First-principles data

Formula, Symmetry, Case, Functional, Remark, E_f [eV per atom], lab value
Pt7AlGe2, I4/mmm, -, DFT-HSE06, doubtful: it includes the strain energy of another functional's geometry, -0.66, -
RbO2F2, #12, -, DFT (LDA), doubtful: it includes the strain energy of another functional's geometry, -1.20, -
W2S3Te, P2/m, "sheet, 1 layer", rev-vdW-DF2, -, -0.67, -
Ru3Sc4Si, #123, -, DFT-r2SCAN, -, -0.67, -
ordered Cd0.75Hg0.25O, #47, -, r²SCAN+D3(BJ), -, -1.04, -
TaSc2BC, #5, -, r²SCAN+D3(BJ)-ATM, -, -0.54, -
Zr4PdPt3In8, I4/mmm, -, DFT-HSE06, doubtful: it includes the strain energy of another functional's geometry, -0.55, -
Hf2TiO6, P42/mnm, -, DFT (LDA), doubtful: it includes the strain energy of another functional's geometry, -3.75, -
SnIn2Rh2, #127, -, DFT-PBEsol, -, -0.33, -
Ca6SeTe4S, #12, -, PET-OMat-S (machine-learned potential), -, -1.77, -
Cd4ZnSeTe4, I-4m2, -, DFT-PBEsol, -, -0.41, -
PdPtSeS3, #8, -, TPSS, doubtful: it includes the strain energy of another functional's geometry, -0.20, -
CrCuCoS4, #16, -, DFT (LDA), doubtful, -0.51, -
triclinic CaSi2O5, -, -, DFT-HSE06, -, -2.97, formation enthalpy -2483 kJ/mol (by high-temperature oxide melt calorimetry)
ordered TaMo0.25W0.75N, #107, -, DFT-PBEsol, -, -0.87, -
PbMg2F6, #162, -, MS1, doubtful: it includes the strain energy of another functional's geometry, -3.12, -
Al2GaBP4, #156, -, DFT-HSE06, -, -0.39, -
Ba3SiS4O, R3m, -, DFT-PBEsol, -, -1.93, -
ordered PdGeS2Te0.5Se0.5, #8, -, DFT-HSE06, doubtful: it includes the strain energy of another functional's geometry, -0.42, -
InAg2, #63, -, PET-OMat-S (machine-learned potential), -, -0.05, -
Al5P3Sb2, Imm2, -, r²SCAN+rVV10, doubtful: it includes the strain energy of another functional's geometry, -0.47, -
CuRu, #187, -, SOGGA, doubtful: it includes the strain energy of another functional's geometry, 0.36, -
HgCd3Zn2S4Se2, #1, -, PET-OMat-S (machine-learned potential), -, -0.58, -
Bi3SbS2Se4, #6, -, r²SCAN+D3(BJ), -, -0.43, -
TlSe-type In0.5Ga0.5Se, -, -, DFT-PBEsol, -, -0.47, -
Co6FeMn5, #65, -, PET-OMat-S (machine-learned potential), -, -0.06, -
AuTiZr2, #123, -, DFT-r2SCAN, -, -0.31, -
MgInGa4O8, F-43m, -, DFT-r2SCAN, -, -2.07, -
PbCl2F, I4/mmm, -, DFT (LDA), -, -1.36, -
AlAuSc, #190, -, rMS-RPBEl, doubtful: it includes the strain energy of another functional's geometry, -0.87, -
Mg2Y2Cu, Ibam, -, PET-OMat-S (machine-learned potential), -, -0.11, -
CrK3H6, #225, -, BLYP, doubtful: it includes the strain energy of another functional's geometry, -0.33, -